First-principles data

## Si2S3Se in Cm
PBE0 results
calculated widest gap near the Fermi level: 4.508 eV
calculated gap between filled and empty levels: 4.508 eV

## Cu2ZnGeTe4 in I-42m
HSE06 results
remark: doubtful
calculated widest gap near the Fermi level: 0.404 eV

## ordered WS0.5Se0.5Te in P3m1, no. 156
HSE06 results
calculated widest gap near the Fermi level: 0.940 eV
calculated gap between filled and empty levels: 0.940 eV

## Cd2La2O2PSb in P4mm, no. 99
HSE06 results
calculated widest gap near the Fermi level: 1.416 eV
calculated gap between filled and empty levels: 1.416 eV

## CoGe2IrV2 in Pm, no. 6, substitutional Nb on the vanadium site (Nb_V) (site 2 of 8), 1 out of 16
optB88-vdW results
calculated widest gap near the Fermi level: 0.398 eV
calculated gap between filled and empty levels: 0.398 eV

## ordered Ga0.5Al0.5As0.125Sb0.875 in Cm, no. 8, substitutional Cd on the Ga site (Cd_Ga) (site 2 of 4), x_Cd = 8.33%
HSE06 results
calculated widest gap near the Fermi level: 0.856 eV
calculated gap between filled and empty levels: 0.000 eV

## ordered In0.5Al0.5P0.75As0.25 in Cmm2, no. 35
HSE06 results
calculated widest gap near the Fermi level: 1.940 eV
calculated gap between filled and empty levels: 1.940 eV

## AgLaSSrTe2 in Cmcm, no. 63, substitutional As on the Te site (As_Te), 1 out of 12
PBEsol results
calculated widest gap near the Fermi level: 0.727 eV
calculated gap between filled and empty levels: 0.000 eV

## Al6As5Sb in Pmm2, no. 25
HSE06 results
calculated widest gap near the Fermi level: 1.454 eV
calculated gap between filled and empty levels: 1.454 eV

## BeCN2 in I-42d, no. 122, substitutional B on the Be site (B_Be), 1 out of 12
HISS results
calculated widest gap near the Fermi level: 4.674 eV
calculated gap between filled and empty levels: 0.179 eV
net spin moment of the cell: 1 μB
largest spin moment on one atom: 0.079 μB

## ordered Ga0.75Al0.25BN2 in P3m1, no. 156, substitutional Hg on the B site (Hg_B) (site 1 of 4), x_Hg = 25%
HSE06 results
calculated widest gap near the Fermi level: 0.626 eV
calculated gap between filled and empty levels: 0.000 eV

## Ba2BrF2I in P4mm, no. 99, substitutional S on the Br site (S_Br), 1 out of 4
N12 results
calculated widest gap near the Fermi level: 3.650 eV
calculated gap between filled and empty levels: 0.417 eV

## AgInSSe in I212121, no. 24, substitutional Ga on the In site (Ga_In), 1 out of 8
HSE06 results
calculated widest gap near the Fermi level: 1.318 eV
calculated gap between filled and empty levels: 1.318 eV

## GeSiN2O in Pc
DSH results
calculated widest gap near the Fermi level: 5.785 eV
calculated gap between filled and empty levels: 5.785 eV

## AgCa2F8La in I4/mmm, no. 139
LDA results
calculated widest gap near the Fermi level: 3.198 eV
calculated gap between filled and empty levels: 3.198 eV

## Cu2S3Si in Cmc21, no. 36
HSE06 results
calculated widest gap near the Fermi level: 2.490 eV
calculated gap between filled and empty levels: 2.490 eV
observed: Cu2S3Si (Cc): band gap = 2.56 eV (powder)